Calculated properties

Formula & Symmetry & System & Method & Remark & Result & measured \\
\hline
GaAuTeSe & No. 99 & - & SevenNet-l3i5 (machine-learned potential) & without LO-TO splitting & highest Γ-point phonon frequency 186 cm⁻¹ & - \\
Al2In2BP5 & No. 8 & (010)-plane biaxial strain: +1.2% & PET-MAD-S 1.6 (machine-learned potential) & - & strain energy per atom 3.331 meV atom⁻¹; mean in-plane normal stress in the tension-positive convention 2.161 GPa & - \\
AsSeBr & No. 186 & - & PBEsol+D3 & - & volume 25.0 Å3/atom & - \\
C26H12F2N2O4 & No. 14 & pressurized to 2 GPa & HSE06+D3 & - & calculated energy band gap 2.31 eV & - \\
GePS & C2/m & - & SCAN+rVV10 & doubtful: it includes the strain energy of another functional's geometry & E_form 0.05 eV per atom & - \\
A15 Mo3Ge & - & pressurized to 1.5 GPa & LAK & - & mean density of states in a window of roughly ±0.2 eV centred on EF 0.478 states/eV per atom & - \\
PtGe2O4 & No. 14 & - & mTASK & - & 50th-percentile optical transition energy 7.181 eV & - \\
intermetallic Ir5Pt3Ni2 & No. 8 & Cm-ordered, unlike-pair fraction 52% & DFT (PBEsol) & - & volume 13.7 Å3/atom & - \\
intermetallic V2Al & No. 139 & - & DFT-LDA & - & mean density of states in a window of roughly ±0.2 eV centred on EF 0.908 states/eV per atom; ⟨vF⟩ 2.852 10⁵ m/s & - \\
intermetallic Gd2Ni2In & No. 127 & - & HSE06 hybrid DFT & - & mean density of states in a window of roughly ±0.2 eV centred on EF 0.460 states/eV per atom; spin polarisation near the Fermi level 5.83 %; maximum atom-resolved spin moment 7.137 Bohr magnetons & - \\
intermetallic TaCoAg & No. 63 & - & r2SCAN meta-GGA & - & mean density of states in a window of roughly ±0.2 eV centred on EF 0.582 states/eV per atom & - \\
Ni3ZnAl2 & P4/mmm & - & r2SCAN meta-GGA & - & mean density of states in a window of roughly ±0.2 eV centred on EF 0.448 states/eV per atom & - \\
A15 Nb3Pt & Pm-3n & - & r2SCAN-L & - & mean density of states in a window of roughly ±0.2 eV centred on EF 1.329 states/eV per atom & - \\
intermetallic Pd10Au2In3Bi & No. 47 & - & MACE-MPA-0 (machine-learned potential) & - & E_form -0.39 eV per atom & - \\
C18H16N4O2 & No. 2 & pressurized to 6 GPa & DD-RSH-CAM & - & calculated direct gap Eg,dir 3.234 eV & - \\
ordered AlP0.5Sb0.5 & No. 1 & - & r2SCAN meta-GGA & - & calculated energy band gap 1.04 eV & - \\
Co2PdGeSi2 & P4/mmm & - & MS-PBEl & - & mean density of states in a window of roughly ±0.2 eV centred on EF 0.342 states/eV per atom; spin polarisation near the Fermi level -7.97 %; maximum atom-resolved spin moment 0.768 Bohr magnetons & - \\
BeCdSeTe & No. 160 & - & PBEsol+D3(BJ) & - & E_form -0.26 eV per atom & - \\
C24H15F6O8AsS8 & No. 2 & - & SevenNet-l3i5+D3(BJ) (machine-learned potential) & - & E_form -0.48 eV per atom & - \\
hafnium tin oxide HfSnO4 & No. 115 & - & DFT (PBEsol) & - & hole eff. mass (directional harmonic avg.) 1.707 m_e & - \\
CuAu-ordered copper indium disulfide & - & (001)-plane biaxial strain: +0.8% & rMS-RPBEl & - & volume 21.8 Å3/atom & unstrained CuInS2 (I-42d): volume = 21.20 Å³/atom (diffraction) \\
rhombohedral barium bismuth oxide & - & uniaxially strained by -3% along [0001] & SCAN+rVV10 & - & strain energy per atom 6.546 meV atom⁻¹; σ_uniaxial (tensile > 0) -4.139 GPa & - \\
intermetallic Y4RuNi3 & No. 123 & - & r2SCAN+rVV10 & - & volume 19.0 Å3/atom & - \\
barium zirconium tin oxide Ba2ZrSnO6 & No. 123 & - & DFT (PBEsol) & - & mass density 6.726 g/cm³; average nearest-neighbor distance 2.238 angstrom; lattice parameter a 4.166 angstrom; lattice parameter c 8.260 angstrom; first-shell ⟨d⟩ at the Ba site 2.915 angstrom & - \\
intermetallic BaMn2Pb2 & No. 139 & with the lattice vectors of BaMn2Sn2 & r2SCAN meta-GGA & - & net spin moment 0.00 μB/atom & - \\
intermetallic WRhNi2 & No. 139 & (100)-plane biaxial strain: -1% & r2SCAN meta-GGA & doubtful: the average over energy may be far from the value at the Fermi level itself, and can even change the other way & mean density of states in a window of roughly ±0.2 eV centred on EF 0.664 states/eV per atom & - \\
magnesium silver aluminum telluride MgAgAlTe3 & No. 8 & - & HSE06 hybrid DFT & - & volume 31.8 Å3/atom & - \\
C8H10 & P21/c & - & DSH & - & calculated direct gap Eg,dir 7.134 eV & - \\
SnInCuTeSe3 & No. 1 & - & HSE06 hybrid DFT & - & lattice parameter a 5.844 angstrom; cell length b 5.812 angstrom; lattice parameter c 7.073 angstrom; mass density 5.497 g/cm³; average nearest-neighbor distance 2.526 angstrom; shortest Cu–neighbor distance in the first coordination shell 2.472 angstrom & - \\
molybdic anhydride & No. 63 & uniaxially strained by -0.5% along [010] & HSE06 hybrid DFT & - & calculated energy band gap 1.10 eV & unstrained MoO3 (α, orthorhombic): band gap = 3.0 eV (bulk, approximate value) \\
ZnNa2SiS4 & No. 7 & - & N12 & - & calculated direct gap Eg,dir 3.580 eV & - \\
PoSe2 & No. 166 & uniaxially strained by +3% along [1-100] & HSE06 hybrid DFT & - & calculated direct gap Eg,dir 0.702 eV & - \\